{"compound": "ordered NbSe1.5Te0.5", "space_group": "P3m1, No. 156", "system": "+2% biaxial strain in the (0001) plane", "method": "DFT (LDA)", "density of states within about 0.2 eV of the Fermi level [states/eV per atom]": 0.966}
{"compound": "ordered Sn0.375Ge0.625S0.5Se0.5", "system": "2D form", "method": "DFT-PBEsol", "remark": "doubtful", "electron affinity [eV]": 4.00}
{"compound": "beta-zinc pyrovanadate", "system": "+3% biaxial strain in the (010) plane, other dimensions held", "method": "SevenNet-l3i5 (machine-learned potential)", "energy relative to the unstrained cell [meV/atom]": 16.03, "mean in-plane stress, positive in tension [GPa]": 6.223}
{"compound": "Ni9PtFeMn", "space_group": "P3m1, No. 156", "method": "DFT-PBEsol", "net moment [μB per atom]": 1.02}
{"compound": "iron monotelluride (FeTe)", "system": "2D form", "method": "DFT-PBEsol", "largest spin moment on one atom [μB]": 1.911}
{"compound": "ScGa3O6", "space_group": "Cm, No. 8", "system": "at 4 GPa", "method": "DFT-PBE", "remark": "doubtful", "hole mass (harmonic mean over directions) [m_e]": 4.517}
{"compound": "CuNiTi2", "space_group": "P21/m, No. 11", "method": "DFT (LDA)", "mean distance from the Ni site to its 4 nearest neighbours [Å]": 2.470}
{"compound": "PbCaS2", "space_group": "P4/mmm, No. 123", "method": "PW91", "hole mass (harmonic mean over directions) [m_e]": 0.132}
{"compound": "MnFePd3Co3", "space_group": "P2/m", "system": "+4.5% biaxial strain in the (010) plane, other dimensions held", "method": "DFT-PBEsol", "net moment [μB per atom]": 1.62}
{"compound": "ordered Cs0.5Li1.5O", "space_group": "P-3m1, No. 164", "method": "DFT-PBE", "density [g/cm³]": 2.292, "mean distance to the nearest neighbour [Å]": 2.067, "lattice constant a [Å]": 5.388, "mean distance from the Li site to its 2 nearest neighbours [Å]": 1.755}
{"compound": "BiRuCl", "space_group": "P3m1, No. 156", "method": "rev-vdW-DF2", "density [g/cm³]": 8.229, "mean distance to the nearest neighbour [Å]": 2.611, "lattice constant a [Å]": 3.453, "lattice constant c [Å]": 6.753, "mean distance from the Ru site to its 3 nearest neighbours [Å]": 2.516}
{"compound": "ordered ReS1.5Se0.5", "space_group": "Cm, No. 8", "method": "DFT (LDA)", "volume [Å³ per atom]": 17.8}
{"compound": "ZrO2", "space_group": "P42/nmc", "system": "+1.5% biaxial strain in the (110) plane, other dimensions held", "method": "rigid-ion Morse (force field)", "remark": "doubtful", "energy relative to the unstrained cell [meV/atom]": 11.70, "mean in-plane stress, positive in tension [GPa]": 10.96}
{"compound": "Hf2BiKO6", "space_group": "I-42m, No. 121", "method": "r²SCAN+rVV10", "mean electron mass [electron masses]": 0.47}
{"compound": "IrCoCa3O6", "space_group": "C2/c, No. 15", "method": "PBE+U", "largest spin moment on one atom [μB]": 2.640}
{"compound": "NdMg4Ca", "space_group": "R3m, No. 160", "method": "SevenNet-l3i5 (machine-learned potential)", "volume [Å³ per atom]": 27.8}
{"compound": "GeSi2C3", "space_group": "P3m1, No. 156", "method": "DFT-PBEsol", "energy of formation [eV per atom]": 0.14}
{"compound": "TiSi5C6", "space_group": "P3m1", "system": "-1% uniaxial strain along [11-20]", "method": "DFT-PBEsol", "lattice constant a [Å]": 3.110, "lattice constant c [Å]": 15.47, "density [g/cm³]": 3.357, "mean distance to the nearest neighbour [Å]": 1.896, "shortest distance from Ti to its first shell of neighbours [Å]": 1.974, "longest distance from Ti to its first shell of neighbours [Å]": 2.060}
{"compound": "BiP6", "space_group": "C2/m", "method": "WC", "density of states within about 0.2 eV of the Fermi level [states/eV per atom]": 0.405}
{"compound": "Mg3MnO4", "space_group": "Pm-3m", "system": "-1% biaxial strain in the (001) plane", "method": "DFT-PBEsol", "remark": "doubtful", "hole mass (harmonic mean over directions) [m_e]": 1.342}
{"compound": "α-quartz silicon dioxide", "system": "+2.4% biaxial strain in the (0001) plane", "method": "HSE06@PBE", "calculated smallest direct gap [eV]": 7.683, "lab value": "unstrained SiO2 (P42/mnm): optical gap 8.75 eV (single crystal, 290 K, optical absorption threshold)"}
{"compound": "MnCoCu2O4", "space_group": "I-4m2, No. 119", "system": "+1% biaxial strain in the (001) plane", "method": "DFT-PBE", "net moment [μB per atom]": 0.57}
{"compound": "Sn3CdSe4", "space_group": "P4mm, No. 99", "method": "r²SCAN+rVV10", "remark": "doubtful", "density of states within about 0.2 eV of the Fermi level [states/eV per atom]": 0.176}
{"compound": "BiMg3PAs2", "space_group": "P-6m2, No. 187", "system": "at 2 GPa", "method": "DFT-r2SCAN", "volume [Å³ per atom]": 28.2}
{"compound": "Na7AgO4", "space_group": "R-3m, No. 166", "method": "DFT-PBEsol", "remark": "doubtful: it includes the strain energy of another functional's geometry", "energy of formation [eV per atom]": -0.91}
{"compound": "beta-YDS", "system": "+2.25% shear strain between [010] and [100]", "method": "DFT-PBEsol", "remark": "doubtful: it includes the strain energy of another functional's geometry", "energy relative to the unstrained cell [meV/atom]": 1.068}
{"compound": "BaCuVF6", "space_group": "P-31c", "method": "PBE+U", "volume [Å³ per atom]": 16.8}
{"compound": "ordered Cs0.5Rb0.5Cl", "space_group": "P4/mmm, No. 123", "method": "DFT-PBEsol", "bulk modulus [GPa]": 19}
{"compound": "GaSn3", "space_group": "Fm-3m", "method": "DFT-PBE", "energy of formation [eV per atom]": 0.09}
{"compound": "WTaSSe3", "space_group": "P3m1, No. 156", "method": "DFT-PBE", "density of states within about 0.2 eV of the Fermi level [states/eV per atom]": 0.441}
{"compound": "Al4CuAg", "space_group": "P4/mmm, No. 123", "system": "at 2.5 GPa", "method": "PET-OMat-S (machine-learned potential)", "volume [Å³ per atom]": 17.3}
{"compound": "Hf2TiSiO8", "space_group": "I-4m2", "method": "DFT-HSE06", "calculated band gap [eV]": 5.43}